Calculated properties

When gamma-zirconium monohydride (P4$_{2}$/mmc) (-0.8% biaxial strain in the (001) plane) is calculated with GGA-PBEsol, the calculated band gap is 0.00 eV.
When Pt$_{2}$Mg (Pnma) is calculated with GGA-PBEsol (remark: without LO-TO splitting), the ω$_{max}$(Γ) is 309 1/cm.
We ran r²SCAN on WMoZr$_{6}$N$_{12}$ (Cm) (+1% uniaxial strain along [010]) and found that its cell volume per atom is 12.6 Å³/atom.
Experiment gives CO2 (Pa-3) at ambient pressure a volume of 14.82 Å³/atom (150 K, diffraction). When CO2 (Pnma) (at 1 GPa) is calculated with HSE06+D3, the cell volume per atom is 13.8 Å³/atom.
We ran PET-OMat-S (machine-learned potential) on Mo$_{2}$Ti$_{2}$C$_{3}$ (R$\bar{3}$m) and found that its c$_{44}$ is 37.42 GPa, its ν$_{H}$ is 0.347, its longitudinal sound velocity v$_{l}$ (polycrystalline) is 6.482 km s⁻¹, its polycrystalline transverse sound velocity is 3.139 km s⁻¹ and its θ$_{D}$ from the mean sound velocity is 465.3 K.
We ran PET-OMat-S (machine-learned potential) on ZnSnSb2 (I-42d) (-1.5% uniaxial strain along [100]) and found that its cell volume per atom is 32.7 Å³/atom.
When CoRuMoNb (F$\bar{4}$3m) (+2.4% uniaxial strain along [111], other dimensions held) is calculated with r²SCAN, the calculated band gap is 0.00 eV.
We ran SevenNet-l3i5 (machine-learned potential) on ZrCeSbO$_{6}$ (P312) and found that its cell volume per atom is 14.6 Å³/atom.
When In$_{2}$ZnLi (R$\bar{3}$m) is calculated with AM05 (remark: doubtful), the average Fermi velocity is 8.978 10⁵ m/s.
We ran revTPSS on orthorhombic lead(II) oxide (+3.6% biaxial strain in the (100) plane) and found that its electron effective mass m* is 0.35 mₑ.
When RhIrBaP$_{2}$ (I$\bar{4}$m2) is calculated with PET-OMat-S (machine-learned potential), the min. optical phonon freq. at Γ (imag. as negative) is 72.06 1/cm.
When Mn5Fe2Pt7 (P4/mmm) is calculated with r²SCAN (remark: not the ground state), the density of states within about 0.4 eV of the Fermi energy is 0.495 states/eV per atom, the spin polarisation of the electronic states near the Fermi level is -47.58 % and the largest local magnetic moment (spin contribution) is 4.189 μB.
We ran GGA-PBEsol on AlSc$_{5}$N$_{6}$ (P4/mmm) and found that its calculated band gap is 0.00 eV.
When LaAuOS (Cmme) is calculated with evGW0@PBEsol, the calculated direct gap E$_{g}$,dir is 1.493 eV.
We ran r²SCAN on Ba$_{4}$SrCaN$_{2}$Bi$_{2}$ (Cmmm) and found that its incompressibility is 42 GPa.
In the lab, CrB2 (P6/mmm) shows a shear modulus of 175 GPa (single crystal, 300 K, rectangular parallelepiped resonance), a Young's modulus of 540 GPa and a C11 of 583.7 GPa (single crystal, 300 K, rectangular parallelepiped resonance). We ran r²SCAN on AlB2-type chromium diboride and found that its density of states within about 0.2 eV of the Fermi energy is 0.399 states/eV per atom, its average Fermi velocity is 3.265 10⁵ m/s, its spin polarisation of the electronic states near the Fermi level is 68.18 %, its G$_{VRH}$ is 196.5 GPa, its polycrystalline Young's modulus (Hill) is 465.2 GPa and its c$_{11}$ is 604.3 GPa.
When FeCo$_{2}$Si (Pm$\bar{3}$m) is calculated with SevenNet-l3i5 (machine-learned potential), the cell volume per atom is 11.2 Å³/atom.
We ran HSE on Cu2CdHfSe4 (I-42m) (+1% uniaxial strain along [001]) and found that its average transverse strain is -0.394 %.
When C$_{6}$H$_{6}$In$_{2}$F$_{2}$O$_{4}$ (P$\bar{1}$) (at 2 GPa) is calculated with AK13, the hole eff. mass (directional harmonic avg.) is 2.564 mₑ.
When In$_{4}$N$_{2}$AsSb (P$\bar{4}$m2) is calculated with GGA-PBEsol, the imaginary refractive index (589 nm) is 0.907, the n(193 nm) is 1.391 and the imaginary refractive index (193 nm) is 2.320.
When Cu$_{2}$MnSO$_{6}$ (R3) is calculated with GGA-PBEsol (remark: doubtful), the cell volume per atom is 9.5 Å³/atom.
We ran HSE12s on Ge$_{2}$Ga$_{2}$Se$_{5}$ (P$\bar{3}$m1) and found that its density of states within about 0.2 eV of the Fermi energy is 0.086 states/eV per atom.
When ZnIn2S4 (phase not stated) is measured, the optical gap is 2.58 eV (powder, direct Tauc plot, solvothermal in ethylene glycol at 120 C, diffuse reflectance). We ran PBEsol+D3(BJ) on hexagonal ZnIn2S4 (P-3m1) and found that its calculated band gap is 0.31 eV.
When GaTa$_{4}$B (P4/mcc) is calculated with r²SCAN, the cell volume per atom is 15.2 Å³/atom.